| Formula | Symmetry | System | Functional | Remark | Result | experiment |
|---|---|---|---|---|---|---|
| beta-GaSe | No. 194 | 2D slab, 3L | PBE0@PBE | - | computed minimum direct band gap 2.662 eV | bulk GaSe (P63/mmc): smallest direct gap = 1.97 eV (powder, diffuse reflectance) |
| rhombohedral YI₃ | No. 148 | - | LDA | - | E_f -1.81 eV/atom | formation enthalpy = -147.4 kcal/mol (298 K) |
| hexagonal Ge₃Si₃N₈ | No. 174 | oxygen atom occupying a nitrogen lattice site (next to 2 Ge and 1 Si), 1-in-16 replacement | optB86b-vdW | doubtful: it includes the strain energy of another functional's geometry | substitution energy E_sub -0.35 eV | - |
| rhombohedral GaAlSb₂ | No. 160 | (112̄0) surface plane, film 8.7 angstroms in thickness | PBE+D3(BJ) | - | computed minimum direct band gap 1.089 eV | - |
| matlockite-type BaHCl | - | (100) surface plane, film 8.8 angstroms in thickness | GGA-PBE | - | EA 1.29 eV | - |
| rhombohedral TiHf₃C₃N | No. 160 | neutral carbon vacancy (site 2 of 3), periodic cell with 32 atoms | GGA-PBE | - | mean radial shift ⟨Δr⟩ of the defect's first neighbours (negative if inward) 0.084 Å; largest atomic shift in the host crystal 0.111 Å | - |
| CdSe | - | (101̄0) surface slab, t ≈ 15 Å, outermost Se atoms replaced with Te | RPBE | - | computed minimum direct band gap 0.797 eV | - |
| monoclinic BiSbSTe₂ | No. 12 | - | PET-OMAD-S+D3(BJ) (machine-learned potential) | - | V/N 28.8 Å³/atom | - |
| MnP-type NiSi | No. 62 | - | PET-OMat-S (machine-learned potential) | doubtful: it relaxed to a cell whose proportions differ from the given one's by over 8% | V/N 12.1 Å³/atom | volume = 12.15 Å³/atom (diffraction) |
| trigonal Sc₂InN₃ | No. 164 | - | GGA-PBEsol | - | V/N 11.6 Å³/atom | - |
| tetragonal Mg₃PbO₄ | No. 107 | - | PBE+D3(BJ) | - | direction-averaged optical dielectric constant 3.892; polarization-averaged long-wavelength refractive index 1.973; birefringence n∥ − n⊥ relative to the optic axis 0.030 | - |
| tetragonal La₃PTe₂ | No. 139 | (110) surface plane, film 6.3 angstroms in thickness | GGA-PBEsol | - | surface energy γ 0.54 J m-2 | - |